Simulation summary

Compound & Symmetry & Case & Functional & Remark & Mean atomic volume [Å³ per atom] & experiment \\
\hline
CoPd & R-3m & at 12 GPa & MEAM (force field) & - & 12.6 & - \\
Cu$_3$NbS$_3$Se & R3m & - & hybrid DFT (HSE06) & - & 21.9 & - \\
Zr$_4$NbCN$_4$ & R3m & - & DFT (r2SCAN) & - & 12.0 & - \\
Mg$_2$HgZnS$_4$ & Cm & - & hybrid DFT (HSE06) & - & 22.7 & - \\
Ta$_4$Os$_2$NiPdSn$_4$ & I-4 & - & hybrid DFT (HSE06) & - & 19.3 & - \\
Ge$_5$SnS$_5$Se & P3m1 & at 6 gigapascals & PET-MAD-S 1.6 (machine-learned potential) & - & 19.4 & - \\
pyrite-type platinum diphosphide & - & - & DFT (r2SCAN) & - & 15.6 & volume 15.40 Å³/atom (diffraction) \\
GaAl$_4$N$_2$P$_3$ & I-4m2 & +1% axial strain in the [001] direction & PET-OMAD-S (machine-learned potential) & - & 15.8 & - \\
KNaSrCaI$_6$ & R3 & - & DFT (PBEsol) & - & 42.4 & - \\
Cs$_3$RbOI$_2$ & Immm & - & DFT-LDA & - & 40.8 & - \\
Ni3Sn & P63/mmc & -2% uniaxial strain along [0001] & DFT (r2SCAN) & - & 12.5 & unstrained Ni3Sn (P63/mmc): volume 12.89 Å³/atom (diffraction) \\
KAlTe$_2$ & Immm & - & SevenNet-l3i5+D3(BJ) (machine-learned potential) & - & 35.9 & - \\
Co2Pb5 & R-3m & - & MACE-MPA-0 (machine-learned potential) & - & 25.2 & - \\
Li2MgCdN2 & R3m & - & DFT (PBEsol) & - & 11.3 & - \\
Pt3In & I4/mmm & - & hybrid DFT (HSE06) & - & 16.2 & Pt3In (Pm-3m): volume 15.86 Å³/atom (diffraction) \\
KGaTe$_2$ & I-42d & - & PET-OMAD-S+D3(BJ) (machine-learned potential) & doubtful: it relaxed to a cell whose proportions differ from the given one's by over 8% & 32.5 & - \\